Computed values

[HSE] SnGeTeS (R3m): computed Eg (direct) = 0.66 eV
[HSE] Ga4Ge2As4H5BrCl4 (P3m1): computed Eg (direct) = 1.37 eV, computed SOC-corrected band gap = 1.25 eV
[HSE] CaCo4Sn2Sb10 (P1): computed Eg (direct) = 0.62 eV
[HSE] GeO2 (P2/m): computed Eg (direct) = 4.00 eV, ρ_calc = 6.03 g/cc, formation energy with respect to competing phases = 36 meV/atom [measured: GeO2 (rutile, P42/mnm): band gap 4.6 eV, density 6.286 g/cm³ (293 K, X-ray)]
[HSE] PbSnSe2 (P21/c): computed Eg (direct) = 1.37 eV
[HSE] SrNdGaO4 (Cmcm) (remark: 4f levels left out): computed Eg (direct) = 4.83 eV, computed SOC-corrected band gap = 4.82 eV
[HSE] HgBr2 (P-3m1): computed Eg (direct) = 2.82 eV [measured: HgBr2 (Cmc21): band gap 3.3 eV]
[HSE] BaEr2PtO5 (Pnma) (remark: 4f levels left out): computed Eg (direct) = 4.15 eV
[HSE] Mn3TaO8 (P1): computed Eg (direct) = 2.54 eV, ρ_calc = 6.61 g/cc
[HSE] CdBe4Te5 (I-4): computed Eg (direct) = 3.31 eV
[HSE] Rb2MgGeO4 (Pca21): computed Eg (direct) = 5.26 eV, ρ_calc = 4.12 g/cc, formation energy with respect to competing phases = -11 meV/atom
[HSE] MgGe4Se5 (R3m): computed Eg (direct) = 0.64 eV